We ran EAM (force field) on PtCu4Co3 [P3m1, No. 156] and found that its B0 is 155 GPa. When Ni2FeO3 [P-3m1, No. 164] is calculated with SevenNet-l3i5 (machine-learned potential) (remark: not the ground state), the B0 is 201 GPa. We ran MACE-MPA-0 (machine-learned potential) on Sc2CuAgS4 [I-4, No. 82] and found that its B0 is 59 GPa. When geikielite (magnesium titanate) is calculated with DFT (PBE), the B0 is 160 GPa. As measured, it has a bulk modulus of 161 GPa (single crystal, high-pressure single-crystal X-ray diffraction). We ran MACE-MPA-0 (machine-learned potential) on NbBaPO2 [P4/mmm, No. 123] and found that its B0 is 112 GPa. When Ru5Mo3 [Pmm2, No. 25] is calculated with PET-OMat-S (machine-learned potential), the B0 is 266 GPa. We ran GFN1-xTB (tight binding) on Al2In3P5 [R3m, No. 160] and found that its B0 is 68 GPa. When 1T-hafnium diselenide is calculated with rev-vdW-DF2, the B0 is 35 GPa. When fcc Ir [Fm-3m] is calculated with DFT (PBEsol), the B0 is 388 GPa. In experiments on it, the bulk modulus is 371 GPa (fcc, 298 K, annealed). We ran GFN1-xTB (tight binding) on Mo2WNbS8 [P3m1, No. 156] and found that its B0 is 56 GPa. When palladium is calculated with DFT (PBE), the B0 is 169 GPa. Measurements on Pd (Fm-3m) find a bulk modulus of 181 GPa (fcc, 298 K). We ran DFT-LDA on zinc-blende GaAs [F-43m] and found that its B0 is 76 GPa. Measurements on it find a bulk modulus of 75.5 GPa. When TaNb2HfC4 [R3m, No. 160] is calculated with PET-OMat-S (machine-learned potential), the B0 is 275 GPa. We ran PET-OMat-S (machine-learned potential) on TaLi2SbO6 [R-3, No. 148] and found that its B0 is 144 GPa. We ran DFT (PBE) on Cs2AgScF6 [Fm-3m] and found that its B0 is 43 GPa. When LiY6In [P-6m2, No. 187] is calculated with PET-MAD-S 1.6 (machine-learned potential), the B0 is 38 GPa. We ran MACE-MPA-0 (machine-learned potential) on EuTiO2S [P4/mmm] and found that its B0 is 136 GPa. When Hg4MgSe5 [I-4m2, No. 119] is calculated with DFT (PBEsol), the B0 is 50 GPa. We ran DFT (PBE) on ZrB2 [P6/mmm] (on the lattice of TaB2) and found that its B0 is 374 GPa. When unstrained ZrB2 (P6/mmm) is measured, the bulk modulus is 240.1 GPa (single crystal, 300 K, rectangular parallelepiped resonance). We ran PET-OMat-S (machine-learned potential) on rock salt tin antimonide [Fm-3m, No. 225] and found that its B0 is 48 GPa. We ran PET-OMat-S (machine-learned potential) on NbMo2CN2 [P-6m2] and found that its B0 is 339 GPa. When YInN2 [P4/mmm] is calculated with PET-OMat-S (machine-learned potential), the B0 is 148 GPa. We ran PET-OMat-S (machine-learned potential) on Ni4GeSi3 [Pm, No. 6] and found that its B0 is 156 GPa. We ran PET-OMat-S (machine-learned potential) on Ru3ScC [Pm-3m, No. 221] and found that its B0 is 231 GPa. We ran DFT (PBE) on AlYN2 [P4/mmm, No. 123] and found that its B0 is 174 GPa. When B2 RuV is calculated with DFT-LDA, the B0 is 291 GPa. When Pb3SiO [Pm-3m, No. 221] is calculated with DFT (PBE), the B0 is 53 GPa. When Cu6S4SeTe [P3m1, No. 156] is calculated with DFT (PBEsol), the B0 is 87 GPa. We ran DFT (PBE) on GaSc3N4 [R-3m, No. 166] and found that its B0 is 199 GPa. We ran PBE+D3(BJ) on silicon disulfide [Pa-3, No. 205] and found that its B0 is 112 GPa. When Ga4Ag3Ba [P4/mmm, No. 123] is calculated with PET-OMat-S (machine-learned potential), the B0 is 50 GPa. When LiTiAg2 [Fm-3m] is calculated with PET-OMAD-S (machine-learned potential), the B0 is 87 GPa.